Calculated properties

With MACE-MPA-0 (machine-learned potential), we obtain for tetragonal Ni4MnPtFe2 [P4/mmm] an average volume per atom of 12.1 Å³/atom. With PET-OMat-S (machine-learned potential), we obtain for rock-salt ZnS [Fm-3m] (-0.8% biaxial strain in the (001) plane) an average volume per atom of 16.5 Å³/atom. In experiments on unstrained ZnS (P63mc), the volume is 19.81 Å³/atom (diffraction). Calculations on rhombohedral ZnSnPb5Se7 [R3m] (at 1.5 GPa) with r2SCAN meta-GGA yield an average volume per atom of 26.8 Å³/atom. With DFT (PBEsol), we obtain for trigonal ordered Si0.5Sn0.5 [P3m1] an average volume per atom of 26.9 Å³/atom. With r2SCAN meta-GGA, we obtain for rhombohedral NiGeO3 [R-3] (R-3 configuration, 25% heteroatomic pairs) an average volume per atom of 9.6 Å³/atom. With PET-OMat-S (machine-learned potential), we obtain for cubic InPdLi2 [F-43m] an average volume per atom of 16.4 Å³/atom. With optB88-vdW, we obtain for orthorhombic Zn2CaO3 [Immm] (at 15 GPa) an average volume per atom of 10.7 Å³/atom. With HSE06 hybrid DFT, we obtain for orthorhombic Ga2STe2 [Imm2] (+0.75% biaxial strain parallel to (100)) an average volume per atom of 29.8 Å³/atom. Calculations on tetragonal ordered Zr0.5Ti0.5Pd [P4/mmm] with MS-PBEl yield an average volume per atom of 17.0 Å³/atom. With r²SCAN+D3(BJ), we obtain for γ-GaSe [R3m] (at 4.5 GPa) an average volume per atom of 22.1 Å³/atom. Experiment gives GaSe (P63/mmc) at ambient pressure a volume of 24.24 Å³/atom (diffraction). Calculations on monoclinic TaSrF7 [P21/m] with r2SCAN meta-GGA yield an average volume per atom of 13.1 Å³/atom. Calculations on tetragonal GaAl2P2As [I4mm] with rMS-RPBEl yield an average volume per atom of 17.2 Å³/atom. Calculations on trigonal ordered SnTe0.25S1.75 [P3m1] with DFT-LDA yield an average volume per atom of 22.8 Å³/atom. With DFT (PBEsol), we obtain for EuAgSeF [P4/nmm] an average volume per atom of 18.7 Å³/atom. As measured, EuAgSeF (P4/nmm) has a volume of 19.89 Å³/atom (293 K, diffraction). Calculations on PdAu6Ga [I4/mmm] with OFR2 yield an average volume per atom of 16.6 Å³/atom. With HSE06 hybrid DFT, we obtain for MnWP2 [P63/mmc] (remark: doubtful) an average volume per atom of 15.9 Å³/atom.